compound; space group; system; method; remark; result; measured
Fe; Fm-3m; (111) surface, 15.7 Å film; DFT-PBE; doubtful; work function 4.61 eV; Fe (Im-3m): work function = 4.81 eV ((111) face)
WMoSe2Te2; Cm; 2D sheet, 2L; vdW-DF-C09; -; theoretical smallest direct gap 1.094 eV; -
intermetallic CuAl7; P2/m; -; DFT-PBEsol; -; "lattice constant a 4.806 Å; lattice constant b 2.832 Å; lattice constant c 9.225 Å"; -
barium metaantimonate; P-31m; strontium substitutional on barium (Sr_Ba), 1 out of 6; DFT-r2SCAN; -; substitution energy 0.13 eV; -
rubidium hexafluoroarsenate(V); R-3; (11-20) surface plane, film thickness 7.6 Å; DFT (LDA); -; ionization potential 9.45 eV; -
InGaZnO4; R3m; (11-20) surface, 8.3 Å film; PBEsol+D3(BJ); -; electron affinity 4.64 eV; -
Cd4SeSTe2; Pm; -; Stillinger-Weber (force field); -; energy of mixing from Cd2SeTe and Cd2STe in the P3m1 structure 0.190 meV/atom; -
indium gallium sulfide (InGaS3); R3c; -; DFT-PBE; -; mean electron effective mass 0.08 electron masses; -
tungsten ruthenium oxide (WRuO4); Cmmm; (010) surface plane, film thickness 13.7 Å; PW91; -; density of states within about 0.2 eV of the Fermi level 0.492 states/eV per atom; -
InAlGaN3; Pmm2; -; DFT-PBE; -; "lattice constant a 3.279 Å; lattice constant b 9.899 Å; lattice constant c 4.668 Å"; -
indium aluminum oxide (InAlO3); Cm; -; PBE0@PBE; -; theoretical band gap 4.14 eV; -
tantalum niobium carbide (Ta2Nb4C3); Cm; -; DFT (LDA); -; density of states within about 0.4 eV of the Fermi level 0.440 states/eV per atom; -
hexagonal WSi2; P6222; -; DFT-PBEsol; -; volume 13.3 Å³ per atom; WSi2 (I4/mmm): volume = 13.48 Å³/atom (diffraction)
Cd2TeS; P-4m2; -; GLLB-SC; -; theoretical band gap 1.19 eV; -
K3BrI2; P-3m1; -; PET-OMat-S (machine-learned potential); -; volume 43.4 Å³ per atom; -
Sb2SSeI2; P2_1/m; -; PBE+D3(BJ); -; formation energy -0.51 eV per atom; -
CeNi2SiGe; I4mm; -; DFT-PBE; -; volume 16.1 Å³ per atom; -
intermetallic MgAl(001) surface; P2/m; film thickness 7.6 Å; DFT-PBEsol; doubtful; density of states within about 0.2 eV of the Fermi level 0.443 states/eV per atom; -
potassium tin chloride (KSn2Cl5); Fmmm; neutral interstitial lithium atom (Li_i), 32-atom supercell, referenced to the pure elements; DFT-PBE; -; formation energy -0.76 eV; -
intermetallic Co2Cu; I4/mmm; -; DFT-PBE; -; net magnetic moment 1.07 μB per atom; -
indium aluminum oxide (In3AlO6); R3; neutral indium vacancy (V_In) (site 2 of 3), 40-atom simulation cell; DFT-PBEsol; -; "net spin moment of the cell 3 μB; largest spin moment on one atom 0.415 μB"; -
sodium manganese hydride (NaMnH4); Cmmm; (010) surface plane, film thickness 10.2 Å; DFT-PBE; doubtful: it includes the strain energy of another functional's geometry; surface energy 0.06 J/m²; -
YAlO3; R32; neutral Y interstitial, 40-atom cell; DFT (LDA); -; "net spin moment of the cell 1 μB; largest spin moment on one atom 0.304 μB"; -
stishovite (silicon(IV) oxide); P4_2/mnm; (100) surface plane, film thickness 8.4 Å; HSE06@PBE; -; theoretical smallest direct gap 6.679 eV; bulk SiO2 (P42/mnm): optical gap = 8.75 eV (single crystal, 290 K, optical absorption threshold)
hafnium zirconium selenide (Hf3ZrSe8); -; 2D sheet; DFT-PBEsol; -; electron affinity 5.10 eV; -
wurtzite gallium monophosphide; -; -; HSE06@PBE; -; theoretical smallest direct gap 2.034 eV; GaP (P63mc): band gap = 2.19 eV (nanostructure, film, 10 K, photoluminescence excitation)
Na3AlGeSe(010) surface; Ima2; film thickness 6.9 Å; PET-OMat-S (machine-learned potential); -; surface energy 0.23 J/m²; -
yttrium scandium nitride (YSc4N5); C2/m; neutral scandium vacancy (V_Sc) (site 2 of 2), 30-atom supercell, referenced to the pure elements; SevenNet-l3i5 (machine-learned potential); -; formation energy 7.95 eV; -
PbSiC2(11-20) surface; P6_3mc; film thickness 8.5 Å; DFT-PBE; -; work function 4.70 eV; -
L12 Ag3In(111) surface; -; film thickness 7.3 Å; r2SCAN+SOC; -; work function 4.33 eV; -
tetragonal AGS(110) surface; -; film thickness 8.0 Å; DFT-PBEsol; -; "mean distance to the nearest neighbour 2.310 Å; distance between the film's outermost nuclei 7.039 Å; shortest distance between two atoms 2.198 Å"; -
molybdenite (molybdenum(IV) sulfide); P6_3/mmc; neutral molybdenum antisite on the sulfur site (Mo_S), 24-atom simulation cell; rev-vdW-DF2; -; "net spin moment of the cell 2 μB; largest spin moment on one atom 1.643 μB"; -